DFT results

## cation-first Mg2Cd2Se3Te/In2PAs heterojunction with As–Be pairs at −0.3% substrate strain
DFT (PBEsol) results
barrier layer strain (absolute value): 2.59 %

## Ir-Zn compound Ir3Zn in Pm-3m, #221
r2SCAN meta-GGA results
mass density: 18.90 g cm⁻³
cohesive energy of the solid: 5.66 eV atom⁻¹
density of states at the Fermi level: 0.955 per eV per atom

## Ba3Tm2O5Cl2 in I4/mmm, #139
r2SCAN meta-GGA results
mass density: 6.33 g cm⁻³
energy relative to competing phases: -8 meV per atom

## LiAgO in I4/mmm
r2SCAN meta-GGA results
magnetization M: 0.0 μB per atom

## potassium iodide in P63/mmc, #194
DD-RSH-CAM with spin-orbit coupling results
theoretical energy by which the lowest direct gap exceeds the band gap with the DD-RSH-CAM functional: 0.00 eV

## EuCo2P2 in I4/mmm, face: (0 0 1)
PBE, with faces that a learned potential relaxed and DFT didn't results
formation energy of a 5 nm nanoparticle from MLIP-relaxed slabs (no DFT relaxation): -0.771 eV atom⁻¹

## cesium fluoride Cs2F in P-3m1, #164
vdW-DF3-opt2 results
formation energy from the elements: -1.8 eV atom⁻¹

## Li3OI in Pm-3m, #221
r2SCAN meta-GGA results
cell volume per atom: 14 Å^3/atom

## Si grown at 1200 °C and doped with Ga to 10^20.22 cm⁻³
VASP (PBEsol with hybrid band edges) results
log10 hole carrier concentration (cm-3): 20.22
acceptor level measured from the valence-band edge: 0.0431 eV
μ − μ_sat: 0.107 eV

## hafnium zinc carbide Hf4Zn2C3 in R-3m, #166
DFT (PBEsol) results
mass density: 11.44 g cm⁻³
density of states at the Fermi level: 0.37 per eV per atom

## 6 um, 1E16/cm3 doped 3C-BP drift region
DFT (PBEsol) results
mixing enthalpy ΔH_mix relative to the binaries: 0.0 meV per atom

## strontium dysprosium copper oxide Sr2DyCu3O6 in P4/mmm, #123
r2SCAN meta-GGA results
mass density: 6.31 g cm⁻³
energy relative to competing phases: 27 meV per atom

## CuScO2 containing 10^19.97 Mg atoms/cm³, grown at 1100 °C, anion richness 0.8 (0 = anion-poor, 1 = anion-rich) and copper share 1
VASP (PBEsol with hybrid band edges) results
log10 hole carrier concentration (cm-3): 16.89
base-10 logarithm of the compensating charge per cubic centimeter: 19.99
log₁₀ of the solute saturation concentration in cm⁻³: 20.81
μ − μ_sat: -0.398 eV

## DyBe2Si2 in I4/mmm
r2SCAN meta-GGA results
mass density: 5.37 g cm⁻³
energy relative to competing phases: 126 meV per atom
density of states at the Fermi level: 0.33 per eV per atom

## yttrium magnesium iodide YMgI5 in P2/m, #10
r2SCAN+rVV10 results
magnetization M: 0.0 μB per atom

## Zr2AsS2 in R-3m, #166
r2SCAN meta-GGA results
magnetization M: 0.0 μB per atom

## Si: silicon with 1 B and 1 P added, and 4 Si removed, structure a7f9a9
r2SCAN meta-GGA results
ΔE vs. initial structure: -0.84 eV

## gallium sesquisulfide in I-4m2, #119
HSE06+D3 results
cell volume per atom: 22 Å^3/atom
experiment: Ga2S3 (Cc): volume 21.34 Å³/atom (294 K, diffraction)

## SnS-based alloy (SnSe fraction: 10%, dopant: Li, doping level: 10^18.55/cm³, growth temp.: 400 °C, anion share: 0.85)
Our DFT code (r2SCAN) results
log10 hole carrier concentration (cm-3): 19.68

## sodium lead mercury chloride Na2PbHg3Cl12 in C2/m, #12
r2SCAN meta-GGA results
formation energy from the elements: -1.1 eV atom⁻¹

## barium lanthanum aluminum silicide BaLa2Al2Si2 in Imm2, #44
r2SCAN meta-GGA results
magnetization M: 0.0 μB per atom

## LiGeBO4 in I-4, #82
G0W0 from r2SCAN results
theoretical G0W0 band gap: 8.24 eV

## La-Mg-Ni-Al compound La3Mg3Ni2Al in P-62m, #189, (11-20)-oriented surface, non-spin-polarized
r2SCAN meta-GGA results
surface formation energy: 0.9 J/m2

## BaPtAl in P213
r2SCAN meta-GGA results
cell volume per atom: 27 Å^3/atom